Simulation summary

formula & symmetry & system & method & remark & result & experimental value \\
\hline
monoclinic Hf₃WGe₃Si₅ & P2 & - & r2SCAN meta-GGA & - & formation energy from the elements -0.3 eV atom⁻¹ & - \\
cubic SrPbRu₂O₆ & Fm3̄m & - & PET-OMat-S (machine-learned potential) & - & lowest ω_opt(Γ) (< 0 if imaginary) -192.9 cm⁻¹ & - \\
monoclinic In₄Sb₂STe₈ & C2/m & - & DFT-LDA & - & calculated VBM–CBM gap 0.0 eV & - \\
rhombohedral MgRuO₃ & R3̄ & - & DFT (PBEsol) & - & formation energy from the elements -1.6 eV atom⁻¹ & - \\
tetragonal Sr₂TiSnO₆ & P4/mmm & - & rVV10 & - & bulk modulus B0 159 GPa & - \\
trigonal MoSi₂C₃ & P3m1 & - & SevenNet-l3i5 (machine-learned potential) & without LO-TO splitting & highest Γ-point phonon frequency 858 cm⁻¹ & - \\
hexagonal TiAl & P6̄m2 & under an applied pressure of 12 GPa & SevenNet-0 (machine-learned potential) & without LO-TO splitting & highest Γ-point phonon frequency 292 cm⁻¹ & - \\
trigonal Zr₁₀Ge₇ & P3̄1m & - & BLYP & - & D(E) averaged from about 0.4 eV below to about 0.4 eV above EF 0.583 states/eV per atom & - \\
tetragonal Au₂Mn₂AsSb & P4mm & - & r2SCAN meta-GGA & - & D(E) averaged from about 0.2 eV below to about 0.2 eV above EF 0.375 states/eV per atom; spin polarization ratio near the Fermi energy 5.41 %; largest on-site spin moment 3.950 μ_B & - \\
orthorhombic Ba₃SrTi₂O₈ & Amm2 & - & r2SCAN meta-GGA & - & hole eff. mass (directional harmonic avg.) 1.508 m0 & - \\
Si4Ge3C & P-43m & +3% biaxial strain in the (001) plane & r2SCAN meta-GGA & - & DOS at the Fermi level 0.045 states/eV per atom; E_strain 18.87 meV per atom; average in-plane normal stress (+ tensile, − compressive) 5.318 GPa & - \\
orthorhombic Cu₆SnSb & Pmm2 & uniaxially strained by -1.5% along [001] & BLYP & doubtful: it relaxed to a cell whose proportions differ from the given one's by over 8% & D(E) averaged from about 0.2 eV below to about 0.2 eV above EF 0.276 states/eV per atom; E_strain 0.390 meV per atom; uniaxial stress (tension positive) -0.434 GPa & - \\
orthorhombic LuGaSn & Imma & - & MACE-MPA-0 (machine-learned potential) & - & average volume per atom 24 Å3/atom & - \\
monoclinic Ag₅CuSn₂ & Pm & - & DFT (PBE) & - & shortest center-to-vertex distance in the Ag coordination polyhedron 2.870 Å; maximum first-shell Ag–neighbour separation r_max 3.091 Å & - \\
orthorhombic CoNiGe₂ & Pmc2₁ & - & DFT (PBEsol) & - & D(E) averaged from about 0.2 eV below to about 0.2 eV above EF 0.352 states/eV per atom & - \\
trigonal Fe₂Co₇Mn & P3m1 & - & DFT (PBE) & doubtful & magnetic moment 1.4 μ_B/atom & - \\
monoclinic In₂YAlN₄ & Pm & - & PBE0@PBE & - & calculated VBM–CBM gap 2.5 eV & - \\
monoclinic AuAg₃Sn₄ & C2/m & - & r2SCAN meta-GGA & - & D(E) averaged from about 0.2 eV below to about 0.2 eV above EF 0.369 states/eV per atom & - \\
trigonal InGa₅As₃P₃ & P3m1 & - & DFT-LDA & - & calculated density 4.993 g/cm³; average distance from each atom to its closest neighbor 2.386 Å; a-axis length 3.921 Å; lattice parameter c 19.52 Å; average nearest-neighbor distance at the 4-coordinate P site 2.374 Å & - \\
AgInBr2 & P-3m1 & +1.5% biaxial strain in the (0001) plane & MACE-MPA-0 (machine-learned potential) & - & E_strain 1.057 meV per atom; average in-plane normal stress (+ tensile, − compressive) 0.357 GPa & - \\
hexagonal TaP & P6̄m2 & fixed MoP cell & PET-OMat-S (machine-learned potential) & - & bulk modulus B0 295 GPa & unstrained TaP (I41md): bulk modulus = 225 GPa (synchrotron XRD in a diamond anvil cell) \\
orthorhombic B₃PAs₂ & Imm2 & - & r2SCAN meta-GGA & doubtful & CBM effective mass 0.30 m0 & - \\
orthorhombic InGa₃As₂Sb₂ & Amm2 & (010) in-plane biaxial strain of +4.5% & PET-OMat-S (machine-learned potential) & - & E_strain 33.52 meV per atom; average in-plane normal stress (+ tensile, − compressive) 3.907 GPa & - \\
WMo & Cmmm & +4.5% biaxial strain in the (010) plane, other dimensions held & CHGNet 0.3.0 (machine-learned potential) & - & E_strain 112.1 meV per atom; average in-plane normal stress (+ tensile, − compressive) 21.34 GPa & - \\
Pb2SnTiO6 & P4/mmm & - & DFT (PBE) & - & calculated VBM–CBM gap 2.3 eV & - \\
tetragonal Cs₂CrCl₄ & I4/mmm & (001) in-plane biaxial strain of +2% & SCAN & doubtful: it includes the strain energy of another functional's geometry & E_strain -3.439 meV per atom & - \\
Sr2InVS6 & Pmm2 & at 4 GPa & r2SCAN meta-GGA & - & average volume per atom 23 Å3/atom & - \\
monoclinic YLuSi₂O₇ & C2 & uniaxially strained by +1.6% along [001] & HSE06@PBE & - & calculated Eg (direct) 6.674 eV & - \\
CdSnO3 & C2/m & +2% biaxial strain in the (010) plane & HSE06@PBE & - & calculated VBM–CBM gap 1.9 eV & unstrained CdSnO3 (Pnma): band gap = 3.0 eV (powder) \\
rhombohedral Ta₂Ru₂Ni₃Si₈ & R3m & +1.5% (0001) biaxial strain, out-of-plane dimension fixed & DFT (PBEsol) & - & average distance from each atom to its closest neighbor 2.416 Å; shortest center-to-vertex distance in the Si coordination polyhedron 2.359 Å; maximum first-shell Si–neighbour separation r_max 2.984 Å & - \\
vacancy-ordered double perovskite Cs₂PdCl₆ & Fm3̄m & - & DFT (PBE) & without LO-TO splitting & highest Γ-point phonon frequency 317 cm⁻¹ & highest zone-centre phonon = 338 cm⁻¹ (powder, far-infrared ATR peak) \\
ScInO3 & R3c & - & rSCAN & - & calculated VBM–CBM gap 3.5 eV & - \\